DFT results

[GGA-PBE] Ruddlesden-Popper TiSr₂O₄ (I4/mmm), +1% biaxial strain parallel to (110): unit-cell parameter a = 3.932 Å, length of lattice vector c = 12.81 Å, mass density = 4.818 g/cm3, ⟨d_NN⟩ = 2.140 Å, d_min(Ti–first shell) = 1.966 Å, maximum distance from Ti to its first-shell neighbors = 2.015 Å; vs experimental value: unstrained TiSr2O4 (I4/mmm): density 4.7 g/cm³; unstrained TiSr2O4 (Ruddlesden-Popper, I4/mmm): a = 3.89, c = 12.7 Å
[r²SCAN] Ba2PbSn3O9 (P4/mmm), at 10 GPa: unit-cell parameter a = 4.045 Å, length of lattice vector c = 12.13 Å, mass density = 8.219 g/cm3, ⟨d_NN⟩ = 2.185 Å, d_min(Ba–first shell) = 2.860 Å, maximum distance from Ba to its first-shell neighbors = 2.872 Å
[GGA-PBEsol] ordered Sn₀.₂Ge₀.₈Se₀.₂Te₀.₈ (R3m): unit-cell parameter a = 4.170 Å, length of lattice vector c = 52.38 Å, mass density = 6.306 g/cm3, ⟨d_NN⟩ = 2.837 Å, d_min(Te–first shell) = 2.835 Å, maximum distance from Te to its first-shell neighbors = 3.118 Å
[r²SCAN] A15 PtNb₃, -3% biaxial strain parallel to (111): unit-cell parameter a = 5.129 Å, mass density = 11.69 g/cm3, ⟨d_NN⟩ = 2.631 Å, d_min(Pt–first shell) = 2.829 Å, maximum distance from Pt to its first-shell neighbors = 2.905 Å, perpendicular strain ε_⊥ along the (111) normal = 3.602 %; vs experimental value: unstrained PtNb3 (Pm-3n): a = 5.139 Å (diffraction), density 11.5 g/cm³
[GGA-PBEsol] ZnO: unit-cell parameter a = 3.238 Å, length of lattice vector c = 5.226 Å, mass density = 5.697 g/cm3, ⟨d_NN⟩ = 1.973 Å; vs experimental value: a = 3.25, c = 5.21 Å, density 5606 kg/m³ (hexagonal, 293 K)
[GGA-PBEsol] TaSiC2 (P63mc), -0.75% uniaxial strain along [1-100]: unit-cell parameter a = 3.174 Å, length of lattice vector c = 11.06 Å, mass density = 7.981 g/cm3, ⟨d_NN⟩ = 1.950 Å, d_min(Ta–first shell) = 2.037 Å, maximum distance from Ta to its first-shell neighbors = 2.155 Å
[PBE+U] VCdRbF₆ (Imma): unit-cell parameter a = 7.648 Å, unit cell dimension b = 7.863 Å, length of lattice vector c = 10.74 Å
[PBE+U] Pb₂Mn₃Gd (P6/mmm): unit-cell parameter a = 9.968 Å, length of lattice vector c = 4.527 Å
[GGA-PBEsol] Ni₄Co₂Fe (R3̄m): unit-cell parameter a = 2.450 Å, length of lattice vector c = 42.31 Å, mass density = 9.252 g/cm3, ⟨d_NN⟩ = 2.443 Å
[GGA-PBEsol] NiPdPtCo (Pm), -0.5% biaxial strain parallel to (001): unit-cell parameter a = 5.294 Å, unit cell dimension b = 2.646 Å, length of lattice vector c = 7.723 Å, mass density = 13.69 g/cm3, ⟨d_NN⟩ = 2.586 Å, d_min(Ni–first shell) = 2.575 Å
[GGA-PBEsol] CuAl₂ (P3̄m1), -1% biaxial strain parallel to (0001): unit-cell parameter a = 2.804 Å, length of lattice vector c = 6.226 Å, mass density = 4.604 g/cm3, ⟨d_NN⟩ = 2.547 Å, d_min(Al–first shell) = 2.547 Å, maximum distance from Al to its first-shell neighbors = 2.807 Å; vs experimental value: unstrained CuAl2 (C16, I4/mcm): density 4.357 g/cm³
[r²SCAN] TiZr₂Pb₃O₉ (Pm): unit-cell parameter a = 4.242 Å, unit cell dimension b = 4.074 Å, length of lattice vector c = 12.22 Å, mass density = 7.829 g/cm3, ⟨d_NN⟩ = 2.053 Å, angle β between the conventional lattice vectors a and c = 91.06 deg
[GGA-PBE] PtRu₂ (Immm): unit-cell parameter a = 2.725 Å, unit cell dimension b = 3.826 Å, length of lattice vector c = 8.266 Å, mass density = 15.31 g/cm3, ⟨d_NN⟩ = 2.663 Å
[GGA-PBE] AlNiFeRu (F4̄3m), -0.8% axial strain in the [111] direction: unit-cell parameter a = 5.873 Å, mass density = 7.956 g/cm3, ⟨d_NN⟩ = 2.524 Å, d_min(Al–first shell) = 2.522 Å, maximum distance from Al to its first-shell neighbors = 2.550 Å, mean transverse normal strain = 0.189 %
[GGA-PBEsol] ordered MgGe₀.₅Si₀.₅O₃ (R3), +1% biaxial strain parallel to (0001): unit-cell parameter a = 4.921 Å, length of lattice vector c = 13.60 Å, mass density = 4.285 g/cm3, ⟨d_NN⟩ = 1.869 Å, d_min(Si–first shell) = 1.793 Å, maximum distance from Si to its first-shell neighbors = 1.858 Å
[GGA-PBEsol] TiGe₂O₆ (C2), +2.25% biaxial strain parallel to (001): unit-cell parameter a = 9.719 Å, unit cell dimension b = 5.089 Å, length of lattice vector c = 5.725 Å, mass density = 3.393 g/cm3, ⟨d_NN⟩ = 1.753 Å, d_min(Ti–first shell) = 1.801 Å
[GGA-PBEsol] WTiO₅ (I4mm): unit-cell parameter a = 5.134 Å, length of lattice vector c = 9.235 Å, mass density = 4.253 g/cm3, ⟨d_NN⟩ = 1.849 Å
[GGA-PBE] ordered Zr₀.₅Ti₀.₅O₂ (Cmmm), -0.8% biaxial strain parallel to (100): unit-cell parameter a = 6.733 Å, unit cell dimension b = 6.725 Å, length of lattice vector c = 3.108 Å, mass density = 4.793 g/cm3, ⟨d_NN⟩ = 2.002 Å, d_min(O–first shell) = 1.980 Å; vs experimental value: unstrained Zr0.5Ti0.5O2 (orthorhombic, Pbcn): density 5.15 g/cm³ (theoretical density from unit cell)
[r²SCAN] Al, pressure: 16 GPa: unit-cell parameter a = 3.821 Å, mass density = 3.214 g/cm3, ⟨d_NN⟩ = 2.702 Å, d_min(Al–first shell) = 2.702 Å, maximum distance from Al to its first-shell neighbors = 2.702 Å, change in cell volume = -12.15 %; vs experimental value: Al (Fm-3m) at ambient pressure: a = 4.05 Å, density 2.7 g/cm³ (cast)
[GGA-PBEsol] PtCoTi₂Si₂ (P2₁/m), +2.4% axial strain in the [100] direction: unit-cell parameter a = 6.334 Å, unit cell dimension b = 3.679 Å, length of lattice vector c = 7.061 Å, mass density = 8.194 g/cm3, ⟨d_NN⟩ = 2.386 Å, d_min(Si–first shell) = 2.234 Å
[GGA-PBE] NaKGeF₆ (F4̄3m): unit-cell parameter a = 8.292 Å, mass density = 2.898 g/cm3, ⟨d_NN⟩ = 2.011 Å, d_min(Na–first shell) = 2.310 Å, maximum distance from Na to its first-shell neighbors = 2.310 Å
[PBE+D3(BJ)] gray selenium (Se), +1.6% axial strain in the [112̄0] direction: unit-cell parameter a = 4.044 Å, length of lattice vector c = 5.128 Å, mass density = 5.365 g/cm3, ⟨d_NN⟩ = 2.443 Å, d_min(Se–first shell) = 2.443 Å, maximum distance from Se to its first-shell neighbors = 2.448 Å; vs experimental value: unstrained Se (P3121): density 4.82 g/cm³ (298 K); unstrained Se (γ, hexagonal, P3121): a = 4.36 Å
[PBE+D3(BJ)] monoclinic InSe, pressure: 1.5 GPa: unit-cell parameter a = 11.94 Å, unit cell dimension b = 4.120 Å, length of lattice vector c = 4.292 Å, mass density = 6.534 g/cm3, ⟨d_NN⟩ = 2.670 Å; vs experimental value: InSe (phase not stated) at ambient pressure: density 5.55 g/cm³
[GGA-PBEsol] Al2PAs (R3m), -1.5% uniaxial strain along [1-100]: unit-cell parameter a = 3.903 Å, length of lattice vector c = 19.37 Å, mass density = 3.087 g/cm3, ⟨d_NN⟩ = 2.386 Å, d_min(P–first shell) = 2.370 Å, maximum distance from P to its first-shell neighbors = 2.392 Å
[r²SCAN] PdPtSi₂ (Pmc2₁), +2.4% biaxial strain parallel to (010): unit-cell parameter a = 3.629 Å, unit cell dimension b = 5.912 Å, length of lattice vector c = 5.716 Å, mass density = 9.687 g/cm3, ⟨d_NN⟩ = 2.434 Å, d_min(Si–first shell) = 2.414 Å
[GGA-PBEsol] ordered Ta₀.₅Nb₀.₅C (P4/mmm), -0.75% biaxial strain parallel to (110): unit-cell parameter a = 3.134 Å, length of lattice vector c = 4.409 Å, mass density = 11.42 g/cm3, ⟨d_NN⟩ = 2.204 Å, d_min(C–first shell) = 2.204 Å, maximum distance from C to its first-shell neighbors = 2.227 Å
[GGA-PBE] ordered Hf₀.₅Zr₀.₅TaO₄ (P4̄m2): unit-cell parameter a = 3.592 Å, length of lattice vector c = 10.27 Å, mass density = 9.523 g/cm3, ⟨d_NN⟩ = 2.065 Å
[GGA-PBE] Ga2AlPAs2 (I-4m2): unit-cell parameter a = 4.005 Å, length of lattice vector c = 16.97 Å, mass density = 4.237 g/cm3, ⟨d_NN⟩ = 2.440 Å, d_min(P–first shell) = 2.412 Å, maximum distance from P to its first-shell neighbors = 2.412 Å
[rev-vdW-DF2] 1T-PtSe₂ (P3̄m1): unit-cell parameter a = 3.784 Å, length of lattice vector c = 4.977 Å, mass density = 9.498 g/cm3, ⟨d_NN⟩ = 2.539 Å; vs experimental value: a = 3.724, c = 5.062 Å (trigonal, C6), density 9.53 g/cm³
[GGA-PBE] Ga₂Ca (P6₃/mmc), pressure: 2 GPa: unit-cell parameter a = 4.474 Å, length of lattice vector c = 7.240 Å, mass density = 4.750 g/cm3, ⟨d_NN⟩ = 2.768 Å, d_min(Ca–first shell) = 2.983 Å, maximum distance from Ca to its first-shell neighbors = 3.620 Å; vs experimental value: Ga2Ca (P63/mmc) at ambient pressure: a = 4.471, c = 7.392 Å (Guinier powder XRD)
[GGA-PBEsol] ordered Mg₀.₅Cd₀.₂₅Zn₀.₂₅O (Pm), -2% biaxial strain parallel to (001): unit-cell parameter a = 5.220 Å, unit cell dimension b = 3.258 Å, length of lattice vector c = 5.948 Å, mass density = 4.767 g/cm3, ⟨d_NN⟩ = 1.981 Å, d_min(Mg–first shell) = 1.918 Å
[GGA-PBE] NbTa₂Si₆ (C222), pressure: 7.5 GPa: unit-cell parameter a = 4.740 Å, unit cell dimension b = 8.214 Å, length of lattice vector c = 6.532 Å, mass density = 8.140 g/cm3, ⟨d_NN⟩ = 2.554 Å, d_min(Ta–first shell) = 2.589 Å